First-principles data

RuNi$_{3}$Si$_{2}$ (P4mm)
functional: DFT (PBEsol)
remark: without LO-TO splitting
top zone-centre optical mode: 478 cm^-1

Ba$_{4}$Zn (I4/mmm)
functional: PET-OMAD-S (machine-learned potential)
remark: without LO-TO splitting
top zone-centre optical mode: 98 cm^-1

Al6P5As (P-4m2), +1.6% uniaxial strain along [001]
functional: DFT (r2SCAN)
remark: without LO-TO splitting
top zone-centre optical mode: 486 cm^-1

In$_{4}$N$_{2}$PSb (P3m1), (0001) in-plane biaxial strain of -3%
functional: DFT-LDA
remark: without LO-TO splitting
top zone-centre optical mode: 505 cm^-1

NaAgYInI$_{6}$ (R3), (0001) in-plane biaxial strain of -1%
functional: PET-MAD-S 1.6 (machine-learned potential)
remark: without LO-TO splitting
top zone-centre optical mode: 163 cm^-1

WMoSi4C6 (P3m1)
functional: DFT (PBEsol)
remark: without LO-TO splitting
top zone-centre optical mode: 805 cm^-1

InGa5B2Sb8 (R3m), -2% uniaxial strain along [11-20]
functional: MACE-MPA-0+D3(BJ) (machine-learned potential)
remark: without LO-TO splitting
top zone-centre optical mode: 486 cm^-1

K$_{3}$InP$_{2}$ (Ibam)
functional: DFT (r2SCAN)
remark: without LO-TO splitting
top zone-centre optical mode: 272 cm^-1

K2NiF4-type dicalcium silicate (I4/mmm), ε_[110] = +1.6%, uniaxial
functional: r2SCAN+D4
remark: without LO-TO splitting
top zone-centre optical mode: 733 cm^-1

CaBi$_{2}$S$_{4}$ (R$\bar{3}$m)
functional: rVV10
remark: without LO-TO splitting
top zone-centre optical mode: 264 cm^-1

In3NAs2 (I-4m2)
functional: DFT (PBEsol)
remark: without LO-TO splitting
top zone-centre optical mode: 380 cm^-1

Zn$_{5}$SSe$_{2}$Te$_{2}$ (R3m)
functional: PET-OMAD-S+D3(BJ) (machine-learned potential)
remark: without LO-TO splitting
top zone-centre optical mode: 325 cm^-1

KScS$_{2}$ (P$\bar{3}$m1)
functional: DFT-LDA
remark: without LO-TO splitting
top zone-centre optical mode: 345 cm^-1

Sc$_{4}$TiVNi$_{6}$ (C2/m), under 10 GPa pressure
functional: DFT (r2SCAN)
remark: without LO-TO splitting
top zone-centre optical mode: 310 cm^-1

ferroelectric orthorhombic hafnium oxide
functional: DFT (PBEsol)
remark: without LO-TO splitting
top zone-centre optical mode: 726 cm^-1
observed: HfO2 (P21/c): highest zone-centre phonon = 773 cm⁻¹ (Raman scattering)

Zr2AgAl (P4/mmm)
functional: PET-MAD-S 1.6 (machine-learned potential)
remark: without LO-TO splitting
top zone-centre optical mode: 311 cm^-1

L12 Ni$_{3}$Ge, ε_[111] = +1.6%, uniaxial
functional: hybrid DFT (HSE06)
remark: without LO-TO splitting
top zone-centre optical mode: 300 cm^-1

RuPd$_{3}$ (Pm$\bar{3}$m)
functional: BEEF-vdW
remark: without LO-TO splitting
top zone-centre optical mode: 208 cm^-1

LiNbIrTl (F$\bar{4}$3m)
functional: PET-MAD-S 1.6+D3(BJ) (machine-learned potential)
remark: without LO-TO splitting
top zone-centre optical mode: 356 cm^-1

Mo$_{4}$W$_{3}$Al (Pmmm)
functional: DFT (PBEsol)
remark: without LO-TO splitting
top zone-centre optical mode: 355 cm^-1

LiC2HO2 (P-1)
functional: DFT (PBEsol)
remark: without LO-TO splitting
top zone-centre optical mode: 3086 cm^-1

SrAcAlO$_{4}$ (I4mm)
functional: DFT (PBEsol)
remark: without LO-TO splitting
top zone-centre optical mode: 621 cm^-1

Sc$_{2}$AlF$_{9}$ (P$\bar{3}$m1), (0001) in-plane biaxial strain of -1.6%
functional: DFT (PBEsol)
remark: without LO-TO splitting
top zone-centre optical mode: 703 cm^-1

MgCdZn$_{2}$S$_{4}$ (P$\bar{4}$2m)
functional: DFT (r2SCAN)
remark: without LO-TO splitting
top zone-centre optical mode: 357 cm^-1

NbZn$_{2}$Ga (P4/mmm), -2.25% strain along the [100] axis, no transverse cell relaxation
functional: PET-OMat-S (machine-learned potential)
remark: without LO-TO splitting
top zone-centre optical mode: 251 cm^-1

NiIn$_{2}$ (Fm$\bar{3}$m), (001) in-plane biaxial strain of -1%
functional: DFT (PBEsol)
remark: without LO-TO splitting
top zone-centre optical mode: 189 cm^-1

Li$_{2}$MgZnSb$_{2}$ (P$\bar{4}$m2)
functional: DFT (r2SCAN)
remark: without LO-TO splitting
top zone-centre optical mode: 355 cm^-1

ZnPbF$_{6}$ (R$\bar{3}$), ε_[1$\bar{1}$00] = +1%, uniaxial
functional: hybrid DFT (HSE06)
remark: without LO-TO splitting
top zone-centre optical mode: 583 cm^-1

2H-tantalum disulfide, (0001) in-plane biaxial strain of -3%
functional: HSE06+D3(BJ)
remark: without LO-TO splitting
top zone-centre optical mode: 440 cm^-1
observed: unstrained TaS2 (2H, P63/mmc): highest zone-centre phonon = 400 cm⁻¹ (Raman spectroscopy)

Cd$_{3}$HgS$_{4}$ (Cmmm)
functional: DFT (r2SCAN)
remark: without LO-TO splitting
top zone-centre optical mode: 275 cm^-1

pyrochlore calcium pyrotantalate, under 7.5 GPa pressure
functional: GAM
remark: without LO-TO splitting
top zone-centre optical mode: 897 cm^-1

indium(I) selenide (In$_{2}$Se) (P$\bar{3}$m1)
functional: vdW-DF3-opt1
remark: without LO-TO splitting
top zone-centre optical mode: 124 cm^-1